VW [Cmmm, No. 65], (001)-plane biaxial strain: +2%, cell clamped out of plane by r2SCAN meta-GGA (remark: doubtful: it includes the strain energy of another functional's geometry) -> energy relative to the unstrained cell -0.093 meV/atom
Ag4SbAs [P4mm, No. 99], under uniaxial strain of -1.5% in the [100] direction by GGA-PBE -> lattice constant c 6.794 Å, density 8.538 g/cm³, mean distance to the nearest neighbour 2.780 Å, shortest distance from Sb to its first shell of neighbours 2.756 Å, longest distance from Sb to its first shell of neighbours 3.000 Å, mean transverse strain 0.618 %
Sb6STe8, sheet by AM05 -> calculated smallest direct gap 0.885 eV
K2CuAs [Cmcm, No. 63], at p = 4.5 GPa by GGA-PBE -> longest distance from Cu to its first shell of neighbours 2.325 Å, change in volume -14.23 %
LiLaPbP2 [Pmmm, No. 47] by PET-OMat-S (machine-learned potential) (remark: without LO-TO splitting) -> highest zone-center phonon 343 cm⁻¹
rock-salt gallium(III) arsenide [Fm-3m, No. 225] by rSCAN -> density of states within about 0.2 eV of the Fermi level 0.531 states/eV per atom, mean Fermi velocity 9.256 10⁵ m/s, energy relative to the zinc blende structure 424.6 meV/atom
Ga3Al2Sb5 [R3m, No. 160], (0001) biaxial strain, ε = +4.5% by GGA-PBE -> strain normal to the (0001) plane -2.004 %
VWCrN3 [P3m1] by r2SCAN+rVV10 -> density of states within about 0.2 eV of the Fermi level 0.625 states/eV per atom
Mg4S3Te [P3m1, No. 156] by HSE06 hybrid DFT -> calculated band gap 1.84 eV
PtPdSi2 [P21/m], -1.5% uniaxial strain along [100], other dimensions held by GGA-PBEsol -> mean distance to the nearest neighbour 2.415 Å, shortest distance from Pt to its first shell of neighbours 2.421 Å, longest distance from Pt to its first shell of neighbours 2.904 Å
Hf2ZrTaO8 [Pmm2], -1% biaxial strain in the (001) plane by MACE-MPA-0 (machine-learned potential) -> volume 11.1 Å³ per atom
delafossite silver nickelate [R-3m, No. 166], -2.4% strain along [11-20], no Poisson relaxation by PET-OMat-S (machine-learned potential) -> energy relative to the unstrained cell 3.266 meV/atom, uniaxial stress, positive in tension -3.590 GPa
simple cubic bismuth by PET-OMat-S (machine-learned potential) -> volume 35.3 Å³ per atom; vs experiment: Bi (R-3m): volume = 34.99 Å³/atom (4 K, diffraction)
cubic cadmium sulphide [F-43m, No. 216] by r2SCAN+rVV10 -> formation energy -0.81 eV per atom; vs experiment: formation enthalpy = -148 kJ/mol (give or take 0.022, at 298 K, by oxide melt solution calorimetry)
copper indium diselenide [P-4m2, No. 115] by GGA-PBE (remark: without LO-TO splitting) -> highest zone-center phonon 196 cm⁻¹; vs experiment: CuInSe2 (I-42d): highest zone-centre phonon = 212 cm⁻¹ (unpolarised far-infrared reflectivity)
Cr4Al13As4 [F-43m, No. 216] by GGA-PBE -> lattice constant a 11.05 Å
K2AuYCl6 [Fm-3m, No. 225], lattice fixed to that of K2AuSbCl6 by LAK -> hole mass (harmonic mean over directions) 0.922 m_e
AgInSn2 [P-6m2, No. 187] by GGA-PBEsol (remark: doubtful) -> density of states within about 0.2 eV of the Fermi level 0.430 states/eV per atom
GePS3 [Pc, No. 7], lattice fixed to that of SnPS3 by rVV10 (remark: doubtful) -> hole mass (harmonic mean over directions) 1.380 m_e
Nb4AsP3 [C2, No. 5], applied [001]–[010] shear of +3% by r2SCAN meta-GGA -> mean distance to the nearest neighbour 2.534 Å, shortest distance from Nb to its first shell of neighbours 2.514 Å, longest distance from Nb to its first shell of neighbours 2.610 Å
TiHfCN [R3m, No. 160], under uniaxial strain of +3.6% in the [1-100] direction by GGA-PBE -> lattice constant a 3.237 Å, lattice constant c 15.29 Å, density 9.258 g/cm³, mean distance to the nearest neighbour 2.208 Å, shortest distance from Ti to its first shell of neighbours 2.183 Å, longest distance from Ti to its first shell of neighbours 2.294 Å
NbMoS4, 2D sheet by GGA-PBE -> work function 6.03 eV
AgAlSe2 [Pm] by PET-MAD-S 1.6 (machine-learned potential) -> formation energy -0.30 eV per atom
HfZr3O8 [P-42m, No. 111], (110) biaxial strain, ε = -2% by GW (G₀W₀@PBEsol) -> calculated band gap 5.65 eV